DFT results

PET-OMAD-S+D3(BJ) (machine-learned potential) run on InGa3Se4 in P3m1 finished: volume = 24.0 Å³ per atom
PBE+D3(BJ) run on 2H-WSSe in P63mc finished: volume = 18.5 Å³ per atom
DFT-LDA run on ordered SnS1.5Se0.5 in R-3m, No. 166 finished: volume = 23.2 Å³ per atom
PET-MAD-S 1.6 (machine-learned potential) run on Ag2CuSn in P2_1/m, No. 11 finished: volume = 17.3 Å³ per atom
DFT (PBEsol) run on ordered In0.6Ga0.4As in Cm, No. 8 (remark: doubtful: it relaxed to a cell whose proportions differ from the given one's by over 8%) finished: volume = 26.0 Å³ per atom
PET-OMat-S (machine-learned potential) run on ordered Si0.5Sn0.5 in Imm2, No. 44 finished: volume = 29.4 Å³ per atom
PBEsol+D3 run on CaCdF4 in Pmmn, No. 59 finished: volume = 13.2 Å³ per atom
DFT (PBEsol) run on SnGeSeTe in Cm finished: volume = 26.2 Å³ per atom
rev-vdW-DF2 run on LiNH2O3 in P2_1/c, No. 14 finished: volume = 10.1 Å³ per atom [experiment: volume 10.53 Å³/atom (diffraction)]
DFT (PBEsol) run on CoAuIn2 in Cmmm, No. 65 finished: volume = 19.7 Å³ per atom
Stillinger-Weber (force field) run on ordered Hg0.5Zn0.5Te in P3m1, No. 156 finished: volume = 30.9 Å³ per atom
SevenNet-l3i5 (machine-learned potential) run on AgPt in P4/mmm, No. 123 finished: volume = 16.8 Å³ per atom